DFT results

When a S substitutional on Te (S(Te)) in Ge₃Se₂Te (space group P2₁/m) (1 of 8 replaced) is calculated with r2SCAN meta-GGA (remark: doubtful: it includes the strain energy of another functional's geometry), the substitution energy E_sub is -0.5 eV.
When the (1 1 0) face of Zr₃TaSi₂ (space group Fmm2) (6.8 Å thick film) is calculated with r2SCAN meta-GGA, the D(E) averaged from about 0.2 eV below to about 0.2 eV above E_F is 0.836 states/eV per atom.
We ran PET-OMat-S (machine-learned potential) on a Zn substitutional on Ta (Zn(Ta)) in tantalum tetratelluride (space group C2/c) (1 of 6 replaced) and found that its substitution energy E_sub is 1.8 eV.
We ran HSE12s on the (1 0 0) face of Pt₄Ni₃Ga (space group I4/mmm) (3.8 Å thick film) (remark: doubtful: it includes the strain energy of another functional's geometry) and found that its surface energy per unit area is 1.8 J/m^2.
We ran vdW-DF3-opt1 on the (0 1 0) face of Mg₂PdAu₆ (space group C2/m) (5.9 Å thick film) and found that its D(E) averaged from about 0.2 eV below to about 0.2 eV above E_F is 0.412 states/eV per atom.
We ran PET-OMAD-S+D3(BJ) (machine-learned potential) on a Si substitutional on P (Si(P)) (site 2 of 2) in Al₆P₂As₃Sb (space group Pm) (1 of 8 replaced) and found that its substitution energy E_sub is 2.0 eV.
We ran DFT-LDA on a Sb substitutional on Se (Sb(Se)) in W₃Se₂Te₄ (space group P6̄m2) (1 of 8 replaced) (remark: doubtful: it includes the strain energy of another functional's geometry) and found that its substitution energy E_sub is 1.8 eV.
When YNiGa2 (Cmcm) is measured, a = 4.131, b = 10.05, c = 6.62 Å (diffraction, on the paper's own axes). When YNiGa₂ (space group Cmcm) is calculated with r2SCAN meta-GGA, the a is 4.073 Å, the b-axis lattice constant is 10.14 Å, the c lattice constant is 6.626 Å, the density ρ is 6.966 g cm⁻³, the average nearest-neighbor distance is 2.563 Å and the minimum interatomic distance is 2.468 Å.